DFT-r2SCAN predicts that Sn incorporated on the Al sublattice in In$_{5}$AlP$_{4}$As$_{2}$ [Pm, No. 6] (1-in-4 replacement) has an a-axis lattice constant of 5.934 angstrom, a cell length b of 4.191 angstrom, a c lattice constant of 12.58 angstrom, an average distance from the dopant site to its 4 nearest neighbors of 2.613 angstrom and a change in average atomic volume of 1.711 %. DFT-r2SCAN predicts that the (100) surface of alpha-V2O5 [Pmmn] (8.8 Å film) has a calculated band gap E$_{g}$ of 1.8 eV. Experiment gives bulk V2O5 (Pmmn) an optical gap of 2.31 eV (powder, diffuse reflectance).